DFT results

SrSnS$_2$ (strontium tin sulfide) (Cm) (in the SrSnSe$_2$ lattice) was studied in r2SCAN, where its theoretical direct gap E$_g$,dir equals 1.167 eV.

LuGaO3 (Imma) (on the lattice of LuAlO3) was studied in HSE06, where its theoretical direct gap E$_g$,dir equals 6.241 eV.

Within r2SCAN+D3(BJ), ZnBiI (zinc bismuth iodide) (Cmcm) (-1.6% strain applied along the [001] axis) is found to have a theoretical direct gap E$_g$,dir of 0.321 eV.

Within HSE06, Ca2SnO4 (Imma) is found to have a theoretical direct gap E$_g$,dir of 4.214 eV. In experiments on Ca2SnO4 (Pbam), the band gap is 5.05 eV.

Within PBEsol, ordered Sc$_{0.25}$In$_{0.25}$Al$_{0.5}$N (P$\bar{4}$m2) (under 15 GPa) is found to have a theoretical direct gap E$_g$,dir of 2.393 eV.

ordered Ga$_{0.2}$Al$_{0.8}$Sb (I$\bar{4}$) was studied in r2SCAN, where its theoretical direct gap E$_g$,dir equals 1.678 eV. In the lab, Ga0.2Al0.8Sb (alloy, F-43m) shows a band gap of 1.49 eV (300 K, cast ingot, p-type 8.6e17 to 2.8e18 cm-3, optical).

Al1 As3 B2 (I$\bar{4}$m2) (under 10 GPa) was studied in HSE06, where its theoretical direct gap E$_g$,dir equals 1.341 eV.

Cs4ZnP2 (R-3m) (+0.8% biaxial strain in the (0001) plane) was studied in HISS+SOC, where its theoretical direct gap E$_g$,dir equals 1.937 eV.

Within HSE06, ScGaZnO$_4$ (scandium gallium zinc oxide) (R3m) (+1.5% (0001) biaxial strain, out-of-plane dimension fixed) is found to have a theoretical direct gap E$_g$,dir of 4.123 eV.

Within WC, In$_2$TiF$_6$ (indium titanium fluoride) (C2/m) is found to have a theoretical direct gap E$_g$,dir of 1.698 eV.

Within r2SCAN+D3(BJ)-ATM, LaTi$_2$TaO$_8$ (lanthanum titanium tantalum oxide) (I$\bar{4}$m2) is found to have a theoretical direct gap E$_g$,dir of 3.138 eV.

Within HSE06, Ge1 Se4 Sr2 (Ama2) (biaxially strained by -2.25% in the (001) plane) is found to have a theoretical direct gap E$_g$,dir of 2.596 eV. When unstrained Ge1 Se4 Sr2 (Ama2) is measured, the band gap is 2.0 eV (optical).